## Bi1 Cd1 O6 Sb1 (P312)
r2SCAN+rVV10 results
calculated energy band gap: 1.15 eV

## YHgTl (P-3m1)
r2SCAN meta-GGA results
modulus of elasticity in shear: 32 GPa
elastic modulus (E): 83 GPa

## S2 Se1 (C2), no spin
GGA-PBE results
cell volume per atom: 33.5 A^3/atom

## BaCuF5 (C2/c)
r2SCAN meta-GGA results
maximum on-site magnetic moment: 1.18 Bohr magnetons
magnetization: 0.00 T
min(E_non-FM) − E_FM: -84 meV per magnetic atom

## MgIr5B4 (Cmmm)
r2SCAN meta-GGA results
ΔE_f: -0.18 eV per atom

## cubic CsMnCl3
r2SCAN+U fit to orders, Monte Carlo results
Néel temperature from energy mapping: 73 K
measured: CsMnCl3 (CsMnCl3 I (rhombohedral, 9-layer), R-3m): Néel temperature 67 K (neutron diffraction)

## CrMnB2 (Pmc21)
GGA-PBE results
density: 6.37 g/cm^3
decomposition energy (negative if stable): 34 meV atom⁻¹
cohesive energy: 5.61 eV per atom
density of states at the Fermi level: 0.63 per eV per atom

## MnCoGa2 (P42/mnm)
r2SCAN meta-GGA results
cell volume per atom: 15.1 A^3/atom
measured: MnCoGa2 (Fm-3m): volume 12.47 Å³/atom (diffraction)

## Fe2 Li4 O9 Zr2 (Cmmm), compare: mixture
PBEsol against the same mixture relaxed again results
E(compound) − E(competing-phase mixture) in PBEsol: 28 meV atom⁻¹

## Ho1 K3 O8 P2 (P21/m)
r2SCAN meta-GGA results
remark: 4f moments left out
magnetic moment per atom: 0.00 Bohr magnetons per atom

## As2 Cs2 Pt1 (Cmcm)
GGA-PBE results
cell volume per atom: 34.3 A^3/atom

## LaMoN3 (R3c)
HSE06 hybrid DFT results
calculated smallest valence-to-conduction band separation at the same k-point: 2.32 eV

## Ir1 P1 S1 (Pca21)
HSE06 hybrid DFT results
calculated energy band gap: 2.55 eV

## Cs2 O10 Sc1 Ta3 (Cm)
r2SCAN meta-GGA results
magnetic moment per atom: 0.00 Bohr magnetons per atom

## La2 Mo1 O6 (I-42m)
r2SCAN+rVV10 results
density: 5.29 g/cm^3
cohesive energy: 6.63 eV per atom

## Cd2 Cs1 Se3 (C2/m), no spin
r2SCAN+rVV10 results
density: 4.83 g/cm^3
cohesive energy: 2.74 eV per atom

## F6 Fe1 Ni1 Rb1 (P-6m2)
r2SCAN meta-GGA results
calculated energy band gap: 1.18 eV

## Cu2MgSnS4 (P-42m)
HSE06 hybrid DFT results
ΔE_f: -0.73 eV per atom

## Cu1 Ni1 O2 (I41/amd)
r2SCAN meta-GGA results
density: 6.77 g/cm^3
decomposition energy (negative if stable): 25 meV atom⁻¹
cohesive energy: 4.50 eV per atom

## Br1 H5 S1 Si1 (Cm)
r2SCAN+rVV10 results
cell volume per atom: 15.6 A^3/atom

## Cd2CoFeO6 (R-3)
r2SCAN+U results
magnetic moment per atom: 0.50 Bohr magnetons per atom

## Ge1 Li2 Pt1 (F-43m)
r2SCAN meta-GGA results
magnetic moment per atom: 0.00 Bohr magnetons per atom

## Ruddlesden–Popper NaLaTiO4
HSE06 hybrid DFT results
ΔE_f: -3.09 eV per atom

## B2 Ge1 Mo5 (I4/mcm)
r2SCAN meta-GGA results
cell volume per atom: 12.8 A^3/atom

## K2 Mo1 S3 (P321)
r2SCAN meta-GGA results
density: 2.74 g/cm^3
decomposition energy (negative if stable): 76 meV atom⁻¹
cohesive energy: 3.79 eV per atom

## Li1 Lu2 Sb3 (P63/mmc)
r2SCAN+rVV10 results
magnetic moment per atom: 0.00 Bohr magnetons per atom

## Na1 O6 Rb1 V2 (C2/c)
r2SCAN+rVV10 results
magnetic moment per atom: 0.00 Bohr magnetons per atom

## As2 Mn3 (F-43m)
r2SCAN meta-GGA results
maximum on-site magnetic moment: 4.16 Bohr magnetons
magnetization: 0.00 T
min(E_non-FM) − E_FM: -288 meV per magnetic atom
measured: As2 Mn3 (C2/m): ordered moment 4.48 μB (for Mn, give or take 0.13, the largest of four Mn sites, at 3 K, by neutron diffraction, on a powder), net moment 0.198 μB/atom (in a field of 10 kOe, at a low temperature, by magnetometry, on a powder)

## Al2 Co2 Th1 (I4/mmm)
r2SCAN meta-GGA results
density: 7.79 g/cm^3
cohesive energy: 4.84 eV per atom
density of states at the Fermi level: 0.694 per eV per atom

## Cu2MgS2 (P-3m1)
GGA-PBE results
density: 4.53 g/cm^3
decomposition energy (negative if stable): 63 meV atom⁻¹
cohesive energy: 3.54 eV per atom

## Ca1 O3 Tc1 (Pm-3m)
r2SCAN meta-GGA results
density: 5.14 g/cm^3
decomposition energy (negative if stable): 120 meV atom⁻¹
cohesive energy: 5.69 eV per atom

## Cd1 Mo1 O6 Te1 (P-421m)
GGA-PBE results
ΔE_f: -1.50 eV per atom